SevenNet-l3i5 (machine-learned potential) run on FeRu (P4/mmm), -1% uniaxial strain along [100] finished: softest optical mode frequency at q = 0 (negative if unstable) = 102.3 1/cm
GFN1-xTB (tight binding) run on Ga3PAs2 (P3m1) finished: softest optical mode frequency at q = 0 (negative if unstable) = 46.78 1/cm
DFT-r2SCAN run on tetragonal LiInO₂, +2% uniaxial strain along [001] finished: softest optical mode frequency at q = 0 (negative if unstable) = 120.0 1/cm
PET-OMat-S (machine-learned potential) run on ordered Sn₀.₂Si₀.₈C (R3m) finished: softest optical mode frequency at q = 0 (negative if unstable) = 107.1 1/cm
DFT-PBE run on tetragonal PbTiO3 (P4mm) (remark: doubtful: it relaxed to a cell whose proportions differ from the given one's by over 8%) finished: softest optical mode frequency at q = 0 (negative if unstable) = 99.69 1/cm
DFT-PBE run on argutite (GeO₂), at 5 GPa finished: softest optical mode frequency at q = 0 (negative if unstable) = 142.0 1/cm, average high-frequency dielectric constant = 4.474, isotropically averaged refractive index n(λ → ∞) = 2.115 [measured: GeO2 (P42/mnm) at ambient pressure: electronic permittivity = 4.1 (in the basal plane); GeO2 (crystalline, 6-coordinated Ge, P42/mnm) at ambient pressure: refractive index = 2.016 (at 589 nm, mean over crystal directions if anisotropic)]
PET-MAD-S 1.6 (machine-learned potential) run on SrHfS₃ (P3m1) finished: softest optical mode frequency at q = 0 (negative if unstable) = 79.92 1/cm
SevenNet-l3i5 (machine-learned potential) run on AlCu (P6̄m2) finished: softest optical mode frequency at q = 0 (negative if unstable) = 168.9 1/cm
DFT-PBEsol run on zincblende Si₀.₅Ge₀.₅, +1.6% biaxial strain in the (110) plane finished: softest optical mode frequency at q = 0 (negative if unstable) = 391.5 1/cm
PET-OMAD-S (machine-learned potential) run on PbSi₃C₄ (P3m1) finished: softest optical mode frequency at q = 0 (negative if unstable) = 84.01 1/cm
DFT (LDA) run on ordered Sn₀.₅Ge₀.₂₅Si₀.₂₅ (Pmm2) finished: softest optical mode frequency at q = 0 (negative if unstable) = 50.23 1/cm
DFT-PBEsol run on K₄ZnP₂ (R3̄m), on the lattice of K4CdP2 finished: softest optical mode frequency at q = 0 (negative if unstable) = 55.71 1/cm
optB88-vdW run on Cd2SeTe (P-4m2), +1% biaxial strain in the (001) plane finished: softest optical mode frequency at q = 0 (negative if unstable) = 26.22 1/cm
MACE-MPA-0 (machine-learned potential) run on NbNiAl₂ (I4̄m2) finished: softest optical mode frequency at q = 0 (negative if unstable) = 123.2 1/cm
DFT-PBEsol run on ZnCoF4 (Cmmm) finished: softest optical mode frequency at q = 0 (negative if unstable) = 66.54 1/cm
PET-OMAD-S (machine-learned potential) run on InSc2AlN4 (P3m1) finished: softest optical mode frequency at q = 0 (negative if unstable) = 80.87 1/cm
PET-MAD-S 1.6 (machine-learned potential) run on Ge3CdS2Te2 (P4/mmm) finished: softest optical mode frequency at q = 0 (negative if unstable) = -180.1 1/cm
DFT-PBEsol run on rocksalt LaP (Fm3̄m), +1.2% biaxial strain in the (001) plane finished: softest optical mode frequency at q = 0 (negative if unstable) = 152.0 1/cm
PBE+D3(BJ) run on trigonal Se (P3221), +1.6% biaxial strain in the (0001) plane, other dimensions held finished: softest optical mode frequency at q = 0 (negative if unstable) = 119.4 1/cm
MACE-MPA-0+D3(BJ) (machine-learned potential) run on ordered Sn₀.₅Ge₀.₅Se₂ (P4̄2₁m) finished: softest optical mode frequency at q = 0 (negative if unstable) = -60.12 1/cm
DFT-r2SCAN run on InSnTe2 (P4/mmm), +0.5% biaxial strain in the (001) plane finished: softest optical mode frequency at q = 0 (negative if unstable) = 28.90 1/cm
DFT (LDA) run on ScCl3 (R-3), +4.5% biaxial strain in the (0001) plane finished: softest optical mode frequency at q = 0 (negative if unstable) = 81.37 1/cm
DFT-PBEsol run on L12 Ni₃Si, +3.6% biaxial strain in the (111) plane finished: softest optical mode frequency at q = 0 (negative if unstable) = 163.7 1/cm
MACE-MPA-0 (machine-learned potential) run on K₂Sb₂ZrS₆ (P3̄) finished: softest optical mode frequency at q = 0 (negative if unstable) = 51.78 1/cm